Crystal	Space group	System	lab value	Theory	Remark	Result
GeNi4Pt	P-6m2	fixed Ni4GeSi cell	-	DFT-PBEsol	-	electronic density of states near the Fermi level (within about 0.2 eV) 1.135 states/eV per atom
YMoSe3	P3m1	+0.75% uniaxial strain along [11-20]	-	PBE+D3(BJ)	-	electronic density of states near the Fermi level (within about 0.2 eV) 0.493 states/eV per atom; spin polarization near the Fermi level 0.23 %; highest spin moment of any atom 1.082 μB; energy difference ΔE with respect to the unstrained lattice 0.232 meV per atom; uniaxial stress (+ tensile, − compressive) 0.324 GPa
CoRu2Ni	P-6m2	on the lattice of MoRu2Ni	-	DFT-PBE	-	electronic density of states near the Fermi level (within about 0.2 eV) 1.263 states/eV per atom; mean Fermi speed 2.957 10⁵ m/s; spin polarization near the Fermi level 14.92 %; highest spin moment of any atom 1.372 μB; direction-averaged Drude plasma frequency 5.481 eV; free-carrier plasma energy in the ab plane 6.168 eV
CdLi6Zn	R-3m	under biaxial strain of -3.6% in the (0001) plane, other dimensions fixed	-	DFT-PBE	-	electronic density of states near the Fermi level (within about 0.2 eV) 0.417 states/eV per atom
L12 Fe3Pt	Pm-3m	-	ordered moment 2.7 μB (for Fe)	DFT-PBEsol	-	electronic density of states near the Fermi level (within about 0.2 eV) 1.157 states/eV per atom; mean Fermi speed 3.181 10⁵ m/s; spin polarization near the Fermi level -37.00 %; highest spin moment of any atom 2.579 μB; direction-averaged Drude plasma frequency 6.167 eV
C2Ge2PbTa3	Cmm2	-	-	DFT-PBE	-	electronic density of states near the Fermi level (within about 0.2 eV) 0.633 states/eV per atom
Si2SrTi	Pmc2_1	at a pressure of 8 GPa	-	MS2	-	electronic density of states near the Fermi level (within about 0.2 eV) 0.632 states/eV per atom
Fe2Ni	I4/mmm	-	-	PW91	-	electronic density of states near the Fermi level (within about 0.2 eV) 0.796 states/eV per atom; mean Fermi speed 3.652 10⁵ m/s; spin polarization near the Fermi level -57.94 %; highest spin moment of any atom 2.627 μB
AuSn8Sb	C222	+1.5% biaxial strain in the (001) plane	-	DFT (r2SCAN)	-	electronic density of states near the Fermi level (within about 0.2 eV) 0.446 states/eV per atom; energy difference ΔE with respect to the unstrained lattice 2.801 meV per atom; avg. in-plane stress (+ = tension) 1.092 GPa
Al4NiPt3	R3	-	-	DFT-PBE	-	electronic density of states near the Fermi level (within about 0.2 eV) 0.208 states/eV per atom
LaNaO6RuTa	F-43m	-	-	RPBE	doubtful	electronic density of states near the Fermi level (within about 0.2 eV) 0.315 states/eV per atom; spin polarization near the Fermi level -71.42 %; highest spin moment of any atom 0.746 μB
AsBGaSb	Pmm2	fixed InBAsSb cell	-	DFT-PBEsol	-	electronic density of states near the Fermi level (within about 0.2 eV) 0.444 states/eV per atom; mean Fermi speed 6.436 10⁵ m/s
NiSn	Pm-3m	-	-	DFT-PBEsol	-	electronic density of states near the Fermi level (within about 0.2 eV) 0.554 states/eV per atom; mean Fermi speed 6.024 10⁵ m/s; elastic stiffness c11 149.1 GPa; elastic stiffness c12 110.7 GPa; elastic stiffness c44 -0.46 GPa
HfNiRu2Si4	Pm	uniaxial [001] strain of +1%	-	DFT-PBEsol	-	electronic density of states near the Fermi level (within about 0.2 eV) 0.338 states/eV per atom; energy difference ΔE with respect to the unstrained lattice 0.650 meV per atom; uniaxial stress (+ tensile, − compressive) 1.511 GPa
CoMnSc	Imma	+2.25% shear deformation between [010] and [001]	-	DFT-PBEsol	not the ground state	electronic density of states near the Fermi level (within about 0.2 eV) 0.936 states/eV per atom; spin polarization near the Fermi level 7.26 %; highest spin moment of any atom 0.867 μB; energy difference ΔE with respect to the unstrained lattice 1.873 meV per atom; shear stress component 2.018 GPa
Heusler Au2InLu	-	-	-	vdW-DF-C09	-	electronic density of states near the Fermi level (within about 0.2 eV) 0.397 states/eV per atom; mean Fermi speed 9.012 10⁵ m/s